{"formula": "W₂MoSi₆ (tungsten molybdenum silicide)", "sg": "C222", "case": "neutral Si vacancy (next to 3 Mo, 5 Si and 2 W), 36-atom cell, from the pure elements", "xc": "PET-OMAD-S (machine-learned potential)", "E_f [eV]": 1.02}
{"formula": "ZnO (zinc oxide)", "case": "(101̄0) surface plane, 8.5 Å film", "xc": "HSE06@PBE", "electron affinity (EA) [eV]": 4.73, "experiment": "electron affinity = 4.6 eV ((10-10) face)"}